Simulation summary

With HSE03, we obtain for Fe_Ge in Zn2SiGeAs4 (I-4, no. 82) (1 out of 4) a computed largest energy gap near the Fermi level of 0.472 eV, a computed occupied-unoccupied gap of 0.000 eV, a total spin moment per cell of 4 μB and a largest on-site spin moment of 3.539 μB.

Calculations on a neutral W-on-Se antisite (next to 3 W) in WMoSe4 (P-6m2) (24-atom cell) with PW91 yield a computed largest energy gap near the Fermi level of 0.441 eV and a computed occupied-unoccupied gap of 0.000 eV. When Mo0.5W0.5Se2 (monolayer, P63/mmc) is measured, the optical gap is 1.65 eV (monolayer, 12 K, photoluminescence).

Calculations on BiSb3Se3Te3 (Cm, no. 8) with HSEsol yield a computed largest energy gap near the Fermi level of 0.306 eV and a computed occupied-unoccupied gap of 0.306 eV.

With GGA-PBE, we obtain for Ta_Zn^× (site 1 of 2) in Ta2Zn3O8 (C2/c, no. 15) (cell size N_atoms = 26) (remark: doubtful: the moment doesn't fit the electron count, so bands are partly filled on this k-mesh) a computed largest energy gap near the Fermi level of 3.101 eV and a computed occupied-unoccupied gap of 0.000 eV. In experiments on undoped Ta2Zn3O8 (C2/c), the band gap is 4.5 eV (powder, UV-Vis diffuse reflectance).

Calculations on Se_P in Ga3PAs2 (Imm2, no. 44) (1 out of 5) with LDA yield a computed largest energy gap near the Fermi level of 0.647 eV and a computed occupied-unoccupied gap of 0.000 eV.

Calculations on Sn_Cr in a sheet of CrOCl (1 out of 8) with GGA-PBEsol yield a computed largest energy gap near the Fermi level of 0.643 eV and a computed occupied-unoccupied gap of 0.643 eV.

Calculations on O substituting for P (site 1 of 3) in GaAl5P3As3 (P3m1) (1 in 9) with r²SCAN (remark: doubtful: the cells may be in different spin or electronic states, so their differences needn't come from the stated change) yield a computed largest energy gap near the Fermi level of 0.314 eV.

With GGA-PBE, we obtain for Al_Sc^× (site 2 of 2) in AlSc3N4 (C2/m, no. 12) (cell size N_atoms = 32) a computed largest energy gap near the Fermi level of 0.505 eV and a computed occupied-unoccupied gap of 0.505 eV.